{"compound": "tetragonal BiInO₂Se", "space_group": "I4mm", "method": "r²SCAN", "remark": "doubtful: it includes the strain energy of another functional's geometry", "E_form [eV atom⁻¹]": -1.10}
{"compound": "orthorhombic SnZrGe₂Se₈", "space_group": "Pmm2", "method": "r2SCAN+rVV10", "DOS within ~0.4 eV of E_F [states/eV per atom]": 0.384}
{"compound": "tetragonal SiC₃", "space_group": "P4̄m2", "system": "+4.5% biaxial strain in the (001) plane", "method": "TPSS", "strain energy E_s [meV atom⁻¹]": 53.79, "average in-plane stress (σ_xx + σ_yy)/2 (tensile > 0) [GPa]": 22.11}
{"compound": "orthorhombic CrO₃", "space_group": "Ama2", "system": "-1.5% uniaxial strain along [001]", "method": "PBE+D3(BJ)", "calculated band gap [eV]": 1.93, "experiment": "unstrained CrO3 (Ama2): optical gap 2.0 eV"}
{"compound": "BaFe2HfO6", "space_group": "R3", "system": "+2% biaxial strain in the (10-10) plane", "method": "PBE", "lattice parameter c [angstrom]": 14.85, "crystal density [g/cm3]": 6.668, "average nearest-neighbor distance ⟨d_NN⟩ [angstrom]": 2.021, "distance from oxygen to the closest atom in its first coordination shell [angstrom]": 1.908, "longest O bond length in the first coordination shell [angstrom]": 2.456, "strain along the (101̄0) plane normal [%]": -1.251}
{"compound": "Bi6Te5Se", "space_group": "P3m1", "method": "PET-OMAD-S+D3(BJ) (machine-learned potential)", "frequency of the lowest Γ-point optical mode (negative values denote imaginary frequencies) [cm⁻¹]": 24.34}
{"compound": "Sn₂SSe", "system": "2D sheet", "method": "HSE06@PBE", "EA [eV]": 3.12}
{"compound": "NbSSe", "system": "2D sheet, +3% uniaxial strain in its plane, at right angles to a shortest lattice vector", "method": "LDA", "remark": "doubtful", "workfunction [eV]": 5.91}
{"compound": "rhombohedral InGaO₃", "space_group": "R3̄", "system": "+1% biaxial strain in the (0001) plane", "method": "PBE", "strain energy E_s [meV atom⁻¹]": 2.542, "average in-plane stress (σ_xx + σ_yy)/2 (tensile > 0) [GPa]": 3.441}
{"compound": "cubic La₂PtTiS₆", "space_group": "Fm3̄m", "method": "HSEsol", "calculated band gap [eV]": 0.00}
{"compound": "trigonal Cs3Sb2Br9", "space_group": "P-3m1", "system": "+2% uniaxial strain along [1-100], other dimensions held", "method": "HSE06", "calculated band gap [eV]": 2.62, "experiment": "unstrained Cs3Sb2Br9 (layered vacancy-ordered perovskite, P-3m1): optical gap 2.31 eV (powder, UV-vis reflectance)"}
{"compound": "monoclinic BaCaSi₄", "space_group": "P2/m", "method": "PET-OMAD-S (machine-learned potential)", "E_form [eV atom⁻¹]": -0.40}
{"compound": "rhombohedral LaY", "space_group": "R3̄m", "method": "PET-OMat-S (machine-learned potential)", "volume [Å3/atom]": 34.5}
{"compound": "cubic LiPdGa₂", "space_group": "Fm3̄m", "method": "MACE-MPA-0 (machine-learned potential)", "E_form [eV atom⁻¹]": -0.53}
{"compound": "orthorhombic HfSn₂SiO₈", "space_group": "Pmmm", "system": "+2% biaxial strain in the (001) plane", "method": "PBE", "calculated band gap [eV]": 1.42}
{"compound": "C14 TiMn₂", "system": "-3% uniaxial strain along [1-100]", "method": "PBE", "DOS within ~0.4 eV of E_F [states/eV per atom]": 1.239}
{"compound": "LuCo2SnGe", "space_group": "I4mm", "method": "PET-OMat-S (machine-learned potential)", "K_0 [GPa]": 107}
{"compound": "orthorhombic NbRe", "space_group": "Cmmm", "method": "BLYP", "DOS within ~0.2 eV of E_F [states/eV per atom]": 0.636, "average Fermi velocity [10⁵ m/s]": 6.732}
{"compound": "orthorhombic BaTiO₃", "method": "PBE", "volume [Å3/atom]": 13.5, "experiment": "volume 12.87 Å³/atom (diffraction)"}
{"compound": "zincblende AlN", "method": "r²SCAN", "ν_VRH": 0.240, "estimated Vickers hardness (empirical correlation) [GPa]": 20.23, "isotropic aggregate V_P [km s⁻¹]": 10.94, "transverse sound velocity v_t of the polycrystalline aggregate [km s⁻¹]": 6.402, "Debye temperature (elastic) [K]": 967.9, "experiment": "AlN (P63mc): Poisson's ratio 0.26, Knoop hardness 1200 kgf/mm², or 11.77 GPa (ceramic, 100 g load), longitudinal speed of sound 10.72 km/s (ceramic, hot pressed, 2 um grains, 1% voids), transverse speed of sound 6.396 km/s (single crystal, average of measured single-crystal elastic constants), Debye temperature 967 K (from elastic constants, from the measured elastic constants of Gerlich)"}
{"compound": "triclinic PdPtTe₄O₁₀", "space_group": "P1̄", "method": "rVV10", "remark": "without LO-TO splitting", "highest-frequency Γ mode without LO–TO splitting [cm⁻¹]": 708}
{"compound": "B20 RuGe", "space_group": "P2₁3", "system": "-1.5% biaxial strain in the (001) plane", "method": "PBEsol", "volume [Å3/atom]": 13.9}
{"compound": "trigonal ZrPCl", "space_group": "P3m1", "method": "LDA", "remark": "doubtful: it includes the strain energy of another functional's geometry", "E_form [eV atom⁻¹]": -1.24}
{"compound": "cubic Ga₄SbAs₃", "space_group": "P4̄3m", "method": "PET-OMat-S (machine-learned potential)", "estimated Vickers hardness (empirical correlation) [GPa]": 5.306, "isotropic aggregate V_P [km s⁻¹]": 4.441, "transverse sound velocity v_t of the polycrystalline aggregate [km s⁻¹]": 2.620, "Debye temperature (elastic) [K]": 294.2}
{"compound": "monoclinic Ge₂Si₃O₁₀", "space_group": "C2", "method": "PBE", "calculated smallest valence-to-conduction band gap at the same k-point [eV]": 4.431}
{"compound": "SbVC₂", "system": "2D sheet", "method": "rev-vdW-DF2", "remark": "doubtful", "EA [eV]": 5.52}
{"compound": "rhombohedral Sc₂GaAlSe₆", "space_group": "R3", "method": "PBEsol", "remark": "doubtful", "ε(0)": 26.8}
{"compound": "orthorhombic W₂O₃Se₃", "space_group": "Cmmm", "method": "PBEsol", "E_form [eV atom⁻¹]": -0.98}
{"compound": "orthorhombic MgSiN₂", "system": "+1% biaxial strain in the (010) plane", "method": "r²SCAN", "average electron effective mass [m0]": 0.36}
{"compound": "tetragonal PbZnO₂", "space_group": "P4mm", "system": "at 6 GPa", "method": "rev-vdW-DF2", "calculated smallest valence-to-conduction band gap at the same k-point [eV]": 1.278}
{"compound": "TaVSe5", "space_group": "Pm", "system": "+2% biaxial strain in the (001) plane, other dimensions held", "method": "PBE+D3(BJ)", "remark": "doubtful: the gap is so narrow that the bands may be inverted", "average electron effective mass [m0]": 1.82}
{"compound": "zincblende SiGe", "space_group": "F4̄3m", "system": "+0.8% biaxial strain in the (110) plane", "method": "PBE", "strain energy E_s [meV atom⁻¹]": 1.499, "average in-plane stress (σ_xx + σ_yy)/2 (tensile > 0) [GPa]": 1.355}